Computed values

Q: What does GGA-PBEsol give for a two-dimensional structure of In3GaS4 (biaxially strained in plane by -0.5%)?
A: The harmonic mean of the directional hole effective masses is 3.100 m_0, the strain energy is 0.656 meV per atom and the average in-plane stress σ_2D (+ tensile, − compressive) is -0.449 N/m.

Q: What does GLLB-SC give for ZrO2 (Pbcn)?
A: The electron effective mass is 1.48 m_0.

Q: What does r²SCAN give for TiTaVSi6 (P2) (+2% biaxial strain in the (100) plane, other dimensions held) (remark: doubtful)?
A: The strain energy is 15.57 meV per atom.

Task: estimate the MACE-MPA-0 (machine-learned potential) result for BaNbO2S (P4/mmm).
Answer: G_H 54.41 GPa, Young's modulus (Voigt–Reuss–Hill average) 141.0 GPa, elastic stiffness c11 219.4 GPa, elastic stiffness c12 120.9 GPa, elastic stiffness c13 42.33 GPa and elastic stiffness c33 201.1 GPa

Task: estimate the HSEsol result for AlInGa2O6 (P-3m1, No. 164).
Answer: computed E_g (direct) 3.882 eV

Task: estimate the GGA-PBEsol result for HfTeF2 (P4/mmm, No. 123) (+2% biaxial strain parallel to (001), zero out-of-plane strain).
Answer: mean nearest-neighbor separation 2.254 Å

Q: What does GGA-PBE give for Ta3Mo2VC6 (Pm, No. 6)?
A: The electronic density of states near the Fermi level (within about 0.4 eV) is 0.451 states/eV per atom.

Q: What does GGA-PBEsol give for ZrNb5N6 (R32) (at 1.5 GPa)?
A: The lattice constant a is 5.167 Å, the cell parameter along the c axis is 16.46 Å, the density is 8.371 g/cm³, the mean nearest-neighbor separation is 2.180 Å, the shortest center-to-vertex distance in the Nb coordination polyhedron is 2.167 Å and the maximum first-shell bond length around niobium is 2.207 Å.

Task: estimate the PBE+D3(BJ) result for VSn2S6 (P-3m1, No. 164) (+2% (0001) biaxial strain).
Answer: electronic density of states near the Fermi level (within about 0.2 eV) 0.380 states/eV per atom, spin polarization near E_F 83.58 %, largest single-site spin moment (m_max) 1.185 μB, strain energy 7.111 meV per atom and mean in-plane stress σ_∥ (positive = tensile) 2.547 GPa

Task: estimate the r²SCAN result for Ta2VTiSi4 (Pmm2, No. 25).
Answer: lattice constant a 3.060 Å, b-axis lattice constant 8.025 Å, cell parameter along the c axis 4.851 Å, density 7.987 g/cm³, mean nearest-neighbor separation 2.585 Å and shortest center-to-vertex distance in the V coordination polyhedron 2.547 Å

Measurements on SiSe2 (Ibam) find a volume of 28.28 Å³/atom (diffraction).
Task: estimate the LDA result for SiSe2 (Ibam).
Answer: atomic volume 26.3 Å3/atom

Q: What does r²SCAN give for AlPO4 (I-4, No. 82) (-1.5% (001) biaxial strain)?
A: The electron effective mass is 0.55 m_0.

Task: estimate the WC result for Mn2SnS4 (Cmmm, No. 65) (-2.4% (001) biaxial strain).
Answer: computed electronic band gap 0.00 eV

Experiment gives Al2Cu (Al2Cu type, I4/mcm) a band gap of 0 eV (a metal, no gap).
Task: estimate the GGA-PBEsol result for Al2Cu (C2/m, No. 12).
Answer: computed electronic band gap 0.00 eV

Task: estimate the GGA-PBE result for TaNb2C3 (Immm, No. 71) (applied [010]–[100] shear of +3%).
Answer: computed electronic band gap 0.00 eV

Task: estimate the LDA result for HfN (P63/mmc, No. 194).
Answer: electronic density of states near the Fermi level (within about 0.2 eV) 0.247 states/eV per atom

Q: What does PET-MAD-S 1.6 (machine-learned potential) give for SnSi5 (P3m1, No. 156) (applied [0001]–[11-20] shear of +3.6%) (remark: without LO-TO splitting)?
A: The highest phonon wavenumber at q = 0 (without LO–TO splitting) is 493 1/cm.

Task: estimate the PET-OMat-S+D3(BJ) (machine-learned potential) result for Al4Sb3P (P-43m, No. 215) (-1% (001) biaxial strain).
Answer: atomic volume 26.4 Å3/atom

Q: What does r²SCAN give for SnZnSeTe (Pm) (-2% biaxial strain in the (001) plane)?
A: The atomic volume is 29.4 Å3/atom.

Task: estimate the r²SCAN result for Au3CuSn4 (Pmma, No. 51) (under uniaxial strain of +2% in the [001] direction).
Answer: electronic density of states near the Fermi level (within about 0.4 eV) 0.346 states/eV per atom

Task: estimate the HSE06@PBE result for Sn3GeSi2N8 (Pm).
Answer: computed E_g (direct) 2.719 eV

Q: What does GGA-PBE give for Pb6ZnSe7 (R-3m, No. 166) (remark: doubtful: it includes the strain energy of another functional's geometry)?
A: The formation energy from the elements is -0.51 eV/atom.

Task: estimate the MACE-MPA-0 (machine-learned potential) result for MgTl2N2 (R-3m).
Answer: formation energy from the elements 0.26 eV/atom

Q: What does PET-OMat-S (machine-learned potential) give for SmLa (R-3m, No. 166)?
A: The elastic stiffness c44 is 12.11 GPa, the ν_VRH is 0.286, the speed of sound (longitudinal, polycrystalline) is 2.576 km s⁻¹, the speed of sound (shear waves, polycrystal) is 1.411 km s⁻¹ and the elastic Debye temperature θ_D is 142.6 K.